{"formula": "Cd3Pt4In", "sg": "#139", "xc": "BEEF-vdW", "volume [Å³/atom]": 18.1}
{"formula": "Li2Cd2PAs", "sg": "#160", "xc": "r²SCAN", "volume [Å³/atom]": 19.7}
{"formula": "BaCrF6", "sg": "R-3m", "case": "at 12 GPa", "observed": "BaCrF6 (R-3m) at ambient pressure: volume 13.83 Å³/atom (diffraction)", "xc": "r²SCAN", "volume [Å³/atom]": 12.1}
{"formula": "monoclinic InTaO4", "case": "+0.5% biaxial strain in the (001) plane", "observed": "unstrained InTaO4 (P2/c): volume 11.98 Å³/atom (diffraction)", "xc": "vdW-DF3-opt1", "volume [Å³/atom]": 12.2}
{"formula": "LiTaOsPb", "sg": "#216", "xc": "MS0", "volume [Å³/atom]": 16.1}
{"formula": "Cd3Hg3Se2Te4", "sg": "Cm", "case": "-1.2% uniaxial strain along [010]", "xc": "GGA-PBEsol", "volume [Å³/atom]": 32.1}
{"formula": "RuRh2Ag", "sg": "#123", "xc": "GGA-PBEsol", "volume [Å³/atom]": 14.2}
{"formula": "Zn2Hg3Te5", "sg": "I-4m2", "xc": "SevenNet-l3i5 (machine-learned potential)", "volume [Å³/atom]": 33.8}
{"formula": "Ca2CuO3", "sg": "#71", "observed": "volume 12.56 Å³/atom (diffraction)", "xc": "vdW-DF-cx", "volume [Å³/atom]": 12.4}
{"formula": "TaAl", "sg": "#194", "xc": "LDA", "volume [Å³/atom]": 16.5}
{"formula": "ordered Hf0.5Ti0.5Al2", "sg": "#216", "xc": "PET-MAD-S 1.6 (machine-learned potential)", "volume [Å³/atom]": 16.4}
{"formula": "CSi4", "sg": "#74", "xc": "GFN1-xTB (tight binding)", "volume [Å³/atom]": 17.6}
{"formula": "Mg2ZnO3", "sg": "Cmc21", "xc": "AM05", "volume [Å³/atom]": 11.9}
{"formula": "In2Ti2O7", "sg": "#12", "xc": "SevenNet-0 (machine-learned potential)", "volume [Å³/atom]": 14.2}
{"formula": "HgBe3Se3Te", "sg": "P3m1", "xc": "r²SCAN", "volume [Å³/atom]": 21.8}
{"formula": "Hf2GaC", "sg": "R3m", "xc": "PET-OMAD-S (machine-learned potential)", "volume [Å³/atom]": 16.0}